Q: What does PET-MAD-S 1.6 (machine-learned potential) give for trigonal Al6P2As3Sb (P3m1)?
A: The atomic volume is 23 A^3/atom.

Q: What does BEEF-vdW give for rhombohedral AlCrH6 (R-3)?
A: The magnetic moment is 0.4 Bohr magnetons per atom.

Q: What does PET-OMat-S (machine-learned potential) give for orthorhombic Al3P2As (C222) (1.5 GPa)?
A: The atomic volume is 21 A^3/atom.

Task: estimate the HSE06 hybrid DFT result for T′-La2CuO4 (I4/mmm) (+3% biaxial strain in the (110) plane, other dimensions held).
Answer: electronic density of states near the Fermi level (within about 0.2 eV) 0.087 states/eV per atom, strain energy E_s 24.69 meV atom⁻¹ and average in-plane stress (σ_xx + σ_yy)/2 (tensile > 0) 8.604 GPa

Q: What does r²SCAN+D4 give for trigonal GaRaO6I (P312)?
A: The heat of formation is -1.7 eV per atom.

Task: estimate the r²SCAN+SOC result for hexagonal Al3Ta4 (P6/mmm).
Answer: heat of formation -0.3 eV per atom

Q: What does vdW-DF-cx give for monoclinic Al4S4TeSe (Cm) (-4.5% biaxial (100) strain at constant perpendicular cell length)?
A: The calculated lowest direct bandgap is 0.962 eV.

Task: estimate the r2SCAN meta-GGA result for hexagonal PdScGe (P-62m) (fixed TiPdGe cell).
Answer: electronic density of states near the Fermi level (within about 0.2 eV) 0.543 states/eV per atom

Q: What does r²SCAN+D3(BJ) give for monoclinic HfTeHBr (Cm)?
A: The highest Γ-point phonon frequency of the simulation cell is 1111 cm⁻¹.

Q: What does DFT (PBEsol) give for hexagonal LaKO2 (P63/mmc)?
A: The C33 is 101.2 GPa, the C44 is 17.18 GPa, the Poisson's ratio (Voigt–Reuss–Hill average) is 0.296, the speed of sound (longitudinal, polycrystalline) is 4.906 km/s, the speed of sound (shear waves, polycrystal) is 2.639 km/s and the Debye temperature derived from elastic moduli is 333.1 K.

In the lab, Ag2GeO3 (P212121) shows a = 4.631, b = 7.139, c = 10.408 Å (X-ray powder diffraction, on the paper's own axes).
Task: estimate the HSE06 hybrid DFT result for orthorhombic Ag2GeO3 (P212121).
Answer: cell parameter a 4.650 Å, lattice constant b 7.197 Å, cell length c 10.54 Å, mass density 6.333 g/cm^3, mean nearest-neighbour distance 1.910 Å and Ag–neighbour distance averaged over the 2 closest atoms 2.259 Å

In the lab, GaSe (P63mc) shows a band gap of 3.0 eV (film, 2 layers, 77 K, scanning tunnelling spectroscopy).
Task: estimate the HSE06+D3(BJ) result for 4H-GaSe (uniaxially strained by -2% along [1-100]).
Answer: calculated lowest direct bandgap 2.058 eV